First-principles data

## zincblende gallium nitride in No. 216
vdW-DF3-opt2 results
formation energy: -0.6 eV/atom
measured: GaN (P63mc): formation enthalpy -130 kJ/mol (a quantity whose measured values have been debated)

## GaMo4S8 in F-43m
r2SCANh results
formation energy: -0.9 eV/atom

## YbAgGe in No. 189
PBE0 results
formation energy: -0.4 eV/atom

## TaNi3 in No. 11
B3LYP results
formation energy: -0.4 eV/atom

## GdRh in No. 221
PBE0 results
formation energy: -0.9 eV/atom
measured: formation enthalpy -144.8 kJ/mol (powder, direct synthesis calorimetry)

## potassium hexafluoroyttrate in No. 14
HSEsol results
formation energy: -3.5 eV/atom

## dimorphite (tetraarsenic trisulfide)
DFT (PBE) results
formation energy: -0.1 eV/atom

## hexagonal rhenium diboride
MS2 results
formation energy: -0.3 eV/atom

## zincblende cadmium sulfide
vdW-DF3-opt2 results
formation energy: -0.7 eV/atom
measured: formation enthalpy -147.6 kJ/mol (powder, 298 K, oxide melt drop solution calorimetry)

## CrB-type ZrPt
RPBE results
formation energy: -1.1 eV/atom
measured: formation enthalpy -190 kJ/mol

## cubic thallium manganese chloride
r2SCAN0 results
formation energy: -1.6 eV/atom

## Nb3Au in No. 223
r2SCAN+D3 results
formation energy: -0.1 eV/atom

## δ-cesium tin iodide
revPBE+D3 results
formation energy: -1.0 eV/atom

## LBO (lithium triborate)
LAK results
formation energy: -2.6 eV/atom
measured: formation enthalpy -2335.9 kJ/mol (orthorhombic, 298 K)

## Ba5Ta4O15 in No. 164
revPBE results
formation energy: -2.9 eV/atom

## K2ZnSn2Se6 in No. 130
rVV10 results
formation energy: -0.7 eV/atom